Computed values

| Crystal | Space group | Case | Functional | Remark | Result | measured |
|---|---|---|---|---|---|---|
| tetragonal Hf$_2$Pt$_2$InBi | #122 | neutral vacant Hf site, 24-atom cell | r²SCAN | - | mean radial shift ⟨Δr⟩ of the defect's first neighbours (negative if inward) -0.014 Å; largest host-atom relaxation distance 0.277 Å | - |
| rhombohedral BeZn$_3$TeS$_3$ | #160 | - | HSE | - | m$_h$* (harmonic average over directions) 0.420 mₑ; ΔE$_{mix}$ vs. P$\bar{4}$3m BeZn$_3$Te$_4$ and P$\bar{4}$3m BeZn$_3$S$_4$ 59.33 meV/atom | - |
| Ta4FeZn | P4/mcc | (101) surface, 5.8 Å film | GGA-PBEsol | - | density of states within about 0.2 eV of the Fermi energy 1.106 states/eV per atom | - |
| tetragonal FeCo$_4$Ga$_5$ | #123 | (101) surface, 11.1 Å film | N12 | - | workfunction 3.86 eV | - |
| rhombohedral Hf$_2$AsP | #160 | (11$\bar{2}$0) surface, 9.1 Å film | mBEEF | doubtful: it includes the strain energy of another functional's geometry | surface energy per unit area 1.67 J/m^2 | - |
| NiCu5Al6 | Cmmm | - | v2-sregTM | - | density of states within about 0.4 eV of the Fermi energy 0.222 states/eV per atom | - |
| MgZrAu6 | C2/m | Ta substituting for Zr, 1 in 4 | GGA-PBEsol | - | density of states within about 0.4 eV of the Fermi energy 0.349 states/eV per atom | - |
| hexagonal lead(II) telluride | #194 | - | SevenNet-l3i5 (machine-learned potential) | - | incompressibility 38 GPa | PbTe (cubic, Fm-3m): bulk modulus = 41.3 GPa (from elastic constants) |
| M'-YTaO4 | P2/c | Rh substituting for Ta, 1 in 4 | TASK | - | calculated widest band gap in the vicinity of the Fermi level 1.093 eV; calculated energy gap between occupied and unoccupied states 0.128 eV | YTaO4 (P2/c): optical gap = 5.1 eV (at an unstated temperature, from absorption and luminescence, on a powder) |
| La2AgGa2 | P4/mbm | - | r²SCAN | - | E$_f$ -0.53 eV per atom | - |
| SrNi4Ga2 | I4/mcm | (101) surface, 13.1 Å film | GGA-PBEsol | - | surface energy per unit area 1.40 J/m^2 | - |
| TiP2S6 | R3 | sheet, 2 layers | HSE06+D3 | - | effective mass of electrons 1.92 mₑ | - |